DFT results

According to r2SCAN meta-GGA, Mg₂GeHgO₄ in R3m, rhombohedral has a D(E) averaged from about 0.2 eV below to about 0.2 eV above E_F of 0.230 states/eV per atom.

According to r2SCAN meta-GGA, Mo₃Pt in Pm3̄m, cubic (remark: doubtful) has an average v_F of 6.434 10⁵ m/s.

According to DFT-LDA, HfSnO₄ in Cmmm, orthorhombic (+3% biaxial strain parallel to (001), zero out-of-plane strain) has a lowest zone-centre optic mode frequency (negative when imaginary) of 117.6 cm⁻¹ and a one-third of the trace of the high-frequency dielectric tensor of 4.688.

At the rev-vdW-DF2 level, MgGe₂SnTe₅ in P3m1, trigonal shows a volume per atom of 28.5 Å³ per atom.

At the DFT (PBE) level, Hf₂Zr₄Ni₃Pt₃Ge₆ in P4̄m2, tetragonal (under +2.25% shear between [100] and [001]) shows a calculated direct band gap of 0.430 eV.

According to DFT (PBEsol), hexagonal-diamond germanium (ε_biax = +1.2% in the (0001) plane) has a strain energy of 3.239 meV per atom and an average in-plane normal stress (+ tensile, − compressive) of 1.837 GPa.

At the DFT (PBEsol) level, AuAsO₂ in R3̄m, rhombohedral (remark: doubtful: the gap is so narrow that the bands may be inverted) shows a CBM effective mass of 0.40 m_e.

According to PET-OMat-S (machine-learned potential), ZnSiN₂ (zinc silicon nitride) in R3̄m, rhombohedral has a G_VRH of 78.00 GPa, an E_VRH of 209.3 GPa, a c11 of 484.2 GPa, a c12 of 139.9 GPa, a c13 of 97.88 GPa and a c33 of 371.0 GPa.

According to EAM (force field), CoCuAl in Pmmm has a volume per atom of 15.6 Å³ per atom.

At the revTPSS level, Sn4S5Se3 in Pm (Pm order with 33% unlike pairs) shows a calculated direct band gap of 0.731 eV. In the lab, SnS1.25Se0.75 (alloy, P-3m1) shows an optical gap of 1.71 eV (300 K, piezoreflectance).

At the DFT-LDA level, α′-CoFe shows a D(E) averaged from about 0.2 eV below to about 0.2 eV above E_F of 0.824 states/eV per atom, a spin polarization near the Fermi level of -68.17 %, a G_VRH of 91.32 GPa, an E_VRH of 242.6 GPa, a c11 of 289.6 GPa and a c12 of 208.4 GPa.

According to DFT (PBE), fcc elemental iron in Fm3̄m, cubic (remark: not the ground state) has a volume per atom of 10.5 Å³ per atom. In experiments on it, the volume is 11.58 Å³/atom (diffraction).

At the r2SCAN meta-GGA level, Pb2SeTe in P4mm (+1% uniaxial strain along [001]) shows a volume per atom of 33.0 Å³ per atom.

At the WC level, an ultrathin sheet of GeSb₂Se₂Te₂ (uniaxially strained by +2.25% along a shortest lattice vector, transverse dimensions unchanged) (remark: doubtful: the k-points may have missed a band edge, or a crossing of bands) shows a conduction band minimum below the vacuum level of 5.35 eV.

According to rev-vdW-DF2, CoNiAsI in P3m1, trigonal has a formation energy per atom of 0.03 eV per atom.

According to DFT (PBE), CaCu₂P₂ in I4/mmm, tetragonal has a volume per atom of 16.0 Å³ per atom.